Crystal; Space group; Case; experimental value; Method; Remark; Result
monoclinic MnBO3; C2/c; -; -; r²SCAN+U; -; bulk modulus 162 GPa
tetragonal Cs2CrF4; P4/mmm; -; -; r²SCAN+U; -; density 3.76 g/cm³
high-pressure clinoenstatite (MgSiO3); C2/c; -; bulk modulus = 104 GPa (clinoenstatite HP-C2/c, high-pressure phase); r²SCAN; -; bulk modulus 121 GPa
SnCl2; Fm-3m; -; SnCl2 (Pnma): band gap = 3.9 eV; HSE; -; calculated band gap 3.5 eV
rhombohedral AgI; R3m; -; AgI (phase not stated): density = 5.71 g/cm³ (298 K); r²SCAN+D4; -; "density 6.04 g/cm³; energy above competing phases 93 meV/atom"
Cs2RbYBr6; P21/c; -; -; r²SCAN+rVV10; -; magnetic moment 0.0 μB/atom
monoclinic InCrCl3; Cc; -; -; r²SCAN+U+rVV10; -; volume 25 Å³/atom
orthorhombic FeGaO3; -; -; ordered moment = 3.9 μB (for Fe, Fe1 site), saturation moment per atom = 0.09 μB (orthorhombic Pc2_1n, ceramic, 5 K, vibrating sample magnetometry); r²SCAN+U; -; "largest atomic moment 3.88 μB; magnetisation 0.00 T; lead of parallel spins over the best other order -163 meV per magnetic atom"
triclinic Cs5KO2F2; P1; -; -; r²SCAN; -; volume 30 Å³/atom
cubic ThRuTe; F-43m; -; -; r²SCAN; -; "density 10.26 g/cm³; energy above competing phases 95 meV/atom; cohesive energy 5.68 eV/atom"
tusionite (MnSn(BO3)2); -; -; density = 4.73 g/cm³ (tusionite); PBE+U; -; density 4.59 g/cm³
tetragonal Pd2Pb13Bi2; I4/m; -; -; r²SCAN; -; "density 10.73 g/cm³; energy above competing phases 44 meV/atom; cohesive energy 2.95 eV/atom; states at Fermi level 0.45 per eV per atom"
rhombohedral Ni2CoTeO6; R3; -; -; r²SCAN; -; volume 10 Å³/atom
NaBiO3; Pnna; -; -; r²SCAN; -; "shear modulus 41.2 GPa; Young's modulus 107 GPa"
orthorhombic Tm2NiGe6; Amm2; -; -; r²SCAN; -; volume 19 Å³/atom
YPdAs; Pnma; -; -; the RPA on formation and cohesion (on PBEsol's orbitals); from grey As; formation energy by the RPA -1.32 eV per atom
rhombohedral Ni2FeSbO6; R3; -; -; r²SCAN+U; -; energy above competing phases 32 meV/atom
rhombohedral CaMg2Ni9; R-3m; -; -; r²SCAN; -; formation energy -0.1 eV/atom
monoclinic Li4CoTiO6; P2/m; bands: r2scan, kelvin: 600; -; r²SCAN+DMFT on the frontier bands at 600 K, paramagnetic; -; "paramagnet's gap by DMFT on the frontier bands 1.2 eV; paramagnet's lasting local moment along one axis by DMFT on the frontier bands 1 μB"
hexagonal SrRu6BAs3; P-6m2; -; -; GGA-PBE; -; formation energy -0.2 eV/atom
monoclinic SiCCl2F6; P2_1; -; -; r²SCAN+rVV10; -; volume 17 Å³/atom
tetragonal LaHfIr; P4/nmm; -; -; GGA-PBE; -; formation energy -0.7 eV/atom
tetragonal CaNiN; P4_2/mmc; -; -; r²SCAN; -; "density 4.28 g/cm³; cohesive energy 4.60 eV/atom"
cubic RaPd2; Fd-3m; -; -; r²SCAN; -; "density 10.75 g/cm³; energy above competing phases -40 meV/atom; cohesive energy 3.73 eV/atom; states at Fermi level 0.23 per eV per atom"